DFT results

Crystal, Space group, Case, Method, Result, observed
Al6K, No. 221, -, DFT-LDA, electronic density of states near the Fermi level (within about 0.2 eV) 0.594 states/eV per atom, -
Al4CoIr2, No. 123, on the lattice of Cu2CoAl4, PBEsol+SOC, magnetic moment per atom 0.04 μ_B/atom, -
V2CuO6, No. 38, -, MACE-MPA-0+D3(BJ) (machine-learned potential), cell volume per atom 14.9 Å3/atom, -
YLaLi2S4, No. 119, -, r2SCAN meta-GGA, cell volume per atom 22.3 Å3/atom, -
Ag3KRb2Sb2, No. 166, -, DFT (PBEsol), hole effective mass m_h* harmonically averaged over directions 0.695 m_0; G_Hill 7.69 GPa; VRH-averaged elastic modulus E 20.46 GPa; C11 34.17 GPa; C12 11.97 GPa, -
In2Al4PSb5, P3m1, on the lattice of In2Ga4PSb5, DFT (PBEsol), calculated energy band gap 0.00 eV, -
C4H8N2O3, No. 4, at 3 GPa, HSE06+D3, calculated energy band gap 6.01 eV, "C4H8N2O3 (P21) at ambient pressure: optical gap = 4.95 eV (powder, 300 K, optical absorption onset)"
RuKO3, No. 221, -, DFT (PBEsol), electronic density of states near the Fermi level (within about 0.2 eV) 0.745 states/eV per atom; G_Hill 103.6 GPa; VRH-averaged elastic modulus E 262.4 GPa; C11 337.0 GPa; C12 112.9 GPa; C44 98.30 GPa, -